Simulation summary

When trigonal ordered Ba$_{0.5}$Sr$_{0.5}$MgPH in P3m1, No. 156 (1 + 1 superlattice) is calculated with r²SCAN, the volume is 20.2 Å³/atom.
When orthorhombic Ge$_{2}$SnPbC$_{2}$ in Imm2, No. 44 (1 + 1 superlattice) is calculated with HSE06 (remark: doubtful: the cells may differ in a second way, such as a distortion that only some of them made, so their differences needn't come from the stated change), the volume is 20.9 Å³/atom.
When tetragonal ordered Sn$_{0.5}$Ge$_{0.5}$Se$_{2}$ in I$\bar{4}$, No. 82 (1 + 1 superlattice) is calculated with PBEsol, the volume is 28.6 Å³/atom.
We ran PBEsol on C54 TiGe2 in Fddd and found that its volume is 15.5 Å³/atom. In experiments on TiGe2 (Fddd), the volume is 15.97 Å³/atom (diffraction).
We ran r²SCAN on tetragonal ordered Ta$_{0.25}$Nb$_{0.75}$Ni in I4mm, No. 107 and found that its volume is 14.4 Å³/atom.
We ran PBEsol on monoclinic TiIrRh in P2/m, No. 10 (1 + 1 superlattice) and found that its volume is 14.2 Å³/atom.
When tetragonal Co$_{2}$PtAl$_{3}$ in P4/mmm, No. 123 is calculated with SevenNet-0 (machine-learned potential) (remark: doubtful: it relaxed to a cell whose proportions differ from the given one's by over 8%), the volume is 12.7 Å³/atom.
We ran r²SCAN on tetragonal ordered Cs$_{0.5}$Na$_{0.5}$ZnAs in P4mm, No. 99 and found that its volume is 26.3 Å³/atom.